{"formula": "MgHfPtZn intermetallic", "sg": "P4₂/mmc, #131", "case": "+1.2% biaxial strain in the (001) plane", "xc": "HSEsol+SOC", "volume [Å^3/atom]": 17}
{"formula": "RuPt₃Al₄ intermetallic", "sg": "P4/mmm, #123", "xc": "r2SCAN", "volume [Å^3/atom]": 14}
{"formula": "yttrium carbide Y₃C₂", "sg": "R-3m, #166", "case": "at 5 GPa", "xc": "PBEsol", "volume [Å^3/atom]": 19}
{"formula": "MgZn₃S₂Se₂", "sg": "Pmm2, #25", "xc": "HSE12s", "volume [Å^3/atom]": 22}
{"formula": "L12 NbRu3", "sg": "Pm-3m", "xc": "r2SCAN", "volume [Å^3/atom]": 15}
{"formula": "cadmium oxide CdO", "sg": "R3m, #160", "measured": "CdO (Fm-3m): volume 12.94 Å³/atom (diffraction)", "xc": "r2SCAN", "volume [Å^3/atom]": 17}
{"formula": "strontium hafnium nickel oxide Sr₂HfNiO₆", "sg": "P4/mmm, #123", "case": "P4/mmm order with 67% unlike pairs", "xc": "r2SCAN", "volume [Å^3/atom]": 12}
{"formula": "TeAsI", "sg": "P3m1, #156", "xc": "PET-MAD-S 1.6+D3(BJ) (machine-learned potential)", "volume [Å^3/atom]": 32}
{"formula": "H₃PO₄", "sg": "Cm, #8", "measured": "H3PO4 (P212121): volume 8.90 Å³/atom (295 K, diffraction)", "xc": "rev-vdW-DF2", "volume [Å^3/atom]": 9}
{"formula": "titanium silver selenide Ti₆AgSe₈", "sg": "R-3, #148", "xc": "PBEsol", "volume [Å^3/atom]": 21}
{"formula": "NbAl₃CN₃", "sg": "P3m1, #156", "xc": "PBEsol", "volume [Å^3/atom]": 9}
{"formula": "hafnium telluride Hf₅Te₄", "sg": "I4/m, #87", "case": "+0.5% biaxial strain in the (001) plane", "xc": "PET-MAD-S 1.6 (machine-learned potential)", "volume [Å^3/atom]": 24}